| Formula | Symmetry | Case | Functional | Remark | Result | observed |
|---|---|---|---|---|---|---|
| orthorhombic TaMoB2 (tantalum molybdenum boride) | No. 38 | Cu at infinite dilution | DFT (r2SCAN) | - | dilute heat of solution of Cu 1.32 eV; Cu dissolution enthalpy under solute-saturated conditions 1.32 eV; V(cell with one Cu solute) − V(pristine cell) 7.2 Å^3; enthalpy of solution at saturation relative to that from the pure element 0.00 eV | - |
| cubic Zr-Ga compound ZrGa3 | No. 221 | - | DFT (r2SCAN) | - | ΔE_f -0.5 eV atom⁻¹ | - |
| orthorhombic Fe-Ir compound FeIr2 | No. 71 | - | DFT (r2SCAN) | - | highest magnetic moment on any atom 3.00 Bohr magnetons; J_s 0.74 T; magnitude of the spin polarisation of the Fermi-level density of states 15 %; energy by which FM order is favored over the best competing order 45 meV per magnetic atom | - |
| monoclinic Hf6Sc2RbCsN10 | No. 6 | - | DFT (r2SCAN) | - | calculated density 9.36 g/cm^3; energy relative to the most stable decomposition products 43 meV/atom; atomisation energy per atom 6.51 eV atom⁻¹; density of states at the Fermi energy 0.12 per eV per atom | - |
| hexagonal LaCu2Si (lanthanum copper silicide) | No. 194 | (0001) slab | DFT (r2SCAN) | - | surface energy per unit area 1.1 J/m² | - |
| monoclinic Ga7P7H3Cl3 | No. 12 | - | hybrid DFT (HSE06) | - | theoretical band gap E_g 2.5 eV | - |
| orthorhombic Pa3O (protactinium oxide) | No. 71 | (101) slab | DFT (r2SCAN) | - | surface energy per unit area 1.4 J/m² | - |
| orthorhombic Ca2Pd2Sb (calcium palladium antimonide) | No. 71 | - | DFT (r2SCAN) | - | net magnetization 0.0 μB/atom | - |
| orthorhombic Zr-Zn-Al compound Zr8ZnAl5 | No. 65 | - | DFT (r2SCAN) | - | bulk modulus K 112 GPa | - |
| orthorhombic Th-Pt compound ThPt3 | No. 63 | - | DFT (r2SCAN) | - | calculated density 17.16 g/cm^3; energy relative to the most stable decomposition products 150 meV/atom; atomisation energy per atom 6.75 eV atom⁻¹; density of states at the Fermi energy 0.52 per eV per atom | - |
| tetragonal Ta-Ru-Au compound Ta2RuAu | No. 129 | - | DFT (r2SCAN) | - | ΔE_f -0.2 eV atom⁻¹ | - |
| orthorhombic Mn-Al compound Mn3Al4 | No. 71 | - | DFT (r2SCAN) | - | spin polarization P of the electric current (P < 0 for minority spin) 0.00 %; min. plasma freq. over all directions 2.19 eV; highest Drude plasma frequency along any direction 3.89 eV; ρλ product 18.1 10⁻¹⁶ Ω m²; ρλ figure of merit along the optimum axis 12.3 10⁻¹⁶ Ω m²; ρλ along the worst axis 33.4 10⁻¹⁶ Ω m² | - |
| cubic Fe8Co16Sn7B (iron cobalt tin boride) | No. 225 | - | DFT (r2SCAN) | - | net magnetization 1.5 μB/atom | - |
| rhombohedral Zr3N4 (zirconium nitride) | No. 166 | - | DFT (r2SCAN) | - | calculated density 6.34 g/cm^3; energy relative to the most stable decomposition products 51 meV/atom; atomisation energy per atom 6.92 eV atom⁻¹ | Zr3N4 (phase not stated): density 5.9 g/cm³ |
| monoclinic Zr2PdZn11Ba12S28 | No. 8 | - | HSEsol | - | ΔE_f -1.6 eV atom⁻¹ | - |
| Au | P4132 | - | r²SCAN+rVV10 | - | atomic volume 18 A^3/atom | Au (Fm-3m): volume 16.88 Å³/atom (293 K, diffraction) |
| tetragonal ThSr4CO4 | No. 139 | - | r²SCAN+rVV10 | - | calculated density 6.24 g/cm^3; atomisation energy per atom 5.79 eV atom⁻¹; density of states at the Fermi energy 0.145 per eV per atom | - |
| Mg2CdSeS2 | Cmc21 | - | HSEsol | - | net magnetization 0.0 μB/atom | - |
| rhombohedral InSc15Fe7SrS32 | No. 160 | - | hybrid DFT (HSE06) | - | theoretical band gap E_g 2.2 eV | - |
| orthorhombic Be4MgSe2S3 | No. 36 | - | r²SCAN+rVV10 | - | calculated density 3.09 g/cm^3; energy relative to the most stable decomposition products 65 meV/atom; atomisation energy per atom 4.36 eV atom⁻¹ | - |
| monoclinic LiNi8Ga3O16 (lithium nickel gallium oxide) | No. 5 | - | DFT (r2SCAN) | the magnetic order is undecided | energy by which FM order is favored over the best competing order 3 meV per magnetic atom | - |
| trigonal Ta5Au4C3 (tantalum gold carbide) | No. 164 | - | DFT (r2SCAN) | - | atomic volume 15 A^3/atom | - |
| InGa2AlO6 | C2/c | - | DFT (r2SCAN) | - | ion-clamped dielectric constant (r²SCAN) 3.65 | - |
| orthorhombic La-Pt compound La2Pt | No. 62 | - | DFT (r2SCAN) | - | net magnetization 0.1 μB/atom | - |
| monoclinic Y2Hf3N6 (yttrium hafnium nitride) | No. 12 | - | DFT (r2SCAN) | - | calculated density 8.73 g/cm^3; energy relative to the most stable decomposition products 32 meV/atom; atomisation energy per atom 7.02 eV atom⁻¹ | - |
| tetragonal Fe-Ga compound Fe8Ga | No. 139 | - | DFT (r2SCAN) | - | highest magnetic moment on any atom 2.78 Bohr magnetons; J_s 2.26 T; magnitude of the spin polarisation of the Fermi-level density of states 41 %; energy by which FM order is favored over the best competing order 219 meV per magnetic atom | - |
| orthorhombic MgZn4Se5 (magnesium zinc selenide) | No. 31 | - | DFT (r2SCAN) | - | ΔE_f -0.9 eV atom⁻¹ | - |
| tetragonal InTlSe2 (110) surface | - | - | the study of adsorption in HSE06 (starting from r²SCAN's structures) | - | HSE06 adsorption energy of O 2.10 eV; HSE06 adsorption energy of S 0.61 eV; E_ads(O) − E_ads(S) (HSE06) 1.49 eV | - |
| 1T-MoS2 | P-3m1 | (0001) surface | r²SCAN+D4 | - | surface energy per unit area 0.2 J/m² | - |
| triclinic Dy5MoB6O18 | No. 2 | - | DFT (r2SCAN) | - | bulk modulus K 155 GPa | - |
| orthorhombic Cu27Se16 (copper selenide) | No. 25 | (001) slab | DFT (r2SCAN) | - | surface energy per unit area 0.5 J/m² | - |
| Pd5Tl3 | C2/c | (31-1) surface | DFT (r2SCAN) | - | surface energy per unit area 1.0 J/m² | - |